La2RuAlO6 (R-3) (-0.5% uniaxial strain along [0001]) was studied in r2SCAN, where its density of states within about 0.2 eV of the Fermi level equals 0.422 states/eV per atom, its spin polarisation near the Fermi level equals -99.86 % and its largest spin moment on one atom equals 0.738 μB.

Within PBEsol, a sheet of SnSSe (remark: doubtful) is found to have an ionization potential of 6.29 eV.

Within PBE, orthorhombic Ba3PbSn4O12 (Pmm2) (remark: doubtful: it includes the strain energy of another functional's geometry) is found to have an energy of formation of -1.96 eV per atom.

Measurements on unstrained AlSb (sphalerite, F-43m) find a band gap of 1.6 eV (298 K). wurtzite AlSb (applied [11-20]–[0001] shear of +1.5%) was studied in HSE06@PBE, where its calculated band gap equals 1.50 eV.

orthorhombic Hf3GeO8 (Amm2) was studied in PET-OMat-S (machine-learned potential), where its volume equals 11.2 Å³ per atom.

tetragonal LiAg3 (I4/mmm) was studied in PBE, where its volume equals 17.1 Å³ per atom.

Within PET-OMat-S (machine-learned potential), tetragonal Ba2RuSnO6 (P4/mmm) (+2% uniaxial deformation along [100], cell otherwise fixed) is found to have an energy relative to the unstrained cell of 4.169 meV/atom and a uniaxial stress, positive in tension of 4.645 GPa.

In experiments on Sn (I41/amd), the volume is 27.06 Å³/atom (298 K, diffraction). BC8 Sn was studied in PET-OMAD-S (machine-learned potential), where its volume equals 31.3 Å³ per atom.

Within MACE-MPA-0 (machine-learned potential), monoclinic Ta3PdSi4 (Pm) (remark: doubtful: it relaxed to a cell whose proportions differ from the given one's by over 8%; without LO-TO splitting) is found to have a top optical phonon of 401 cm⁻¹.

Within PBE, Nb7Mn6B6C2 (P6/m) is found to have a volume of 10.8 Å³ per atom.

Within PBEsol, Pt2Pd3RuSi3 (Pm) (-0.75% uniaxial strain along [100]) is found to have a density of states within about 0.2 eV of the Fermi level of 0.408 states/eV per atom, an energy relative to the unstrained cell of 0.299 meV/atom and a uniaxial stress, positive in tension of -0.943 GPa.

Within r2SCAN, orthorhombic Mo4IrPt2Ag (Pmm2) (+1.5% (001) biaxial strain, out-of-plane dimension fixed) is found to have a mean distance to the nearest neighbour of 2.774 Å, a shortest distance from Ir to its first shell of neighbours of 2.755 Å and a longest distance from Ir to its first shell of neighbours of 2.803 Å.

orthorhombic MnFeNiO4 (Imma) was studied in PBEsol, where its longest distance from Fe to its first shell of neighbours equals 1.900 Å.

Within PBE, orthorhombic KScTi2O6 (Amm2) is found to have a lattice constant a of 7.686 Å, a lattice constant b of 5.498 Å, a lattice constant c of 5.829 Å, a density of 3.718 g/cm³ and a mean distance to the nearest neighbour of 1.968 Å.

Within revPBE+D3(BJ), tetragonal ordered In0.5Al0.5Sb (P-4m2) is found to have an elastic Debye temperature of 231.8 K.

Within PBE, tetragonal PrTiO2S (P4/mmm) (remark: not the ground state) is found to have an energy of formation of -2.54 eV per atom.

orthorhombic HfSi3O8 (Fmm2) was studied in HSE06@PBE, where its calculated band gap equals 6.51 eV.

Within AM05+SOC, Sn3As2 (Pn-3m) (at 1.5 GPa) (remark: doubtful: the k-mesh, or the interpolation on it, may be too coarse) is found to have a density of states within about 0.2 eV of the Fermi level of 0.296 states/eV per atom.

Within SevenNet-l3i5 (machine-learned potential), Li2CoCl4 (Cmmm) (+0.5% uniaxial strain along [010]) is found to have a volume of 19.4 Å³ per atom.

Within PBEsol, cubic ordered CdSe0.75S0.25 (Pm-3m) ((001) biaxial strain, ε = +2%) is found to have a density of 6.741 g/cm³, a mean distance to the nearest neighbour of 2.745 Å, a shortest distance from Cd to its first shell of neighbours of 2.745 Å, a longest distance from Cd to its first shell of neighbours of 2.839 Å and a strain normal to the (001) plane of -1.368 %.

In experiments on unstrained TiCu (P4/nmm), the volume is 14.22 Å³/atom (diffraction). Within EAM (force field), gamma-TiCu (uniaxial strain ∥ [100]: +1.6%) is found to have a volume of 14.9 Å³ per atom.

trigonal WMoS2Se2 (P-3m1) (uniaxial strain ∥ [1-100]: +1%) was studied in PBEsol, where its hole mass (harmonic mean over directions) equals 1.040 m_e.

Within PBEsol, orthorhombic HfZrTiN3 (Imm2) is found to have a longest distance from N to its first shell of neighbours of 2.282 Å.

Within PET-OMat-S (machine-learned potential), tetragonal KGdCr2O6 (P4/mmm) ((001) biaxial strain, ε = -4.5%) is found to have an energy relative to the unstrained cell of 36.89 meV/atom and a mean in-plane stress, positive in tension of -12.80 GPa.

Within PET-OMat-S (machine-learned potential), MnVCS (P3m1) (+1.2% biaxial strain in the (0001) plane) is found to have an energy relative to the unstrained cell of 3.239 meV/atom and a mean in-plane stress, positive in tension of 3.757 GPa.

CSi9 (I-4) was studied in PBE, where its volume equals 17.9 Å³ per atom.

Within LDA, hexagonal MoVS2Se2 (P-6m2) ((0001) biaxial strain, ε = +0.75%) is found to have a net moment of 0.09 μB per atom.

L12 Pt3Fe (Pm-3m) was studied in MACE-MPA-0 (machine-learned potential) (remark: not the ground state), where its bulk modulus equals 248 GPa.

Within r2SCAN, Lu4AlNbO10 (Cc) (-2.4% biaxial strain in the (100) plane) (remark: doubtful) is found to have a hole mass (harmonic mean over directions) of 3.782 m_e.

Experiment gives NbN (Fm-3m) a density of 8310 kg/m³ (cubic) and a = 4.41 Å (NaCl type (B1)). Within PBE, δ-NbN is found to have a density of 8.226 g/cm³, a mean distance to the nearest neighbour of 2.210 Å, a lattice constant a of 4.420 Å and a shortest distance from Nb to another atom of 2.210 Å.

BiSbSeTe2 (R3m) was studied in PET-MAD-S 1.6+D3(BJ) (machine-learned potential), where its volume equals 31.7 Å³ per atom.

Within PBEsol, anatase HfO2 (I41/amd) (-0.5% biaxial strain in the (001) plane) is found to have an energy relative to the unstrained cell of 0.701 meV/atom and a mean in-plane stress, positive in tension of -1.482 GPa.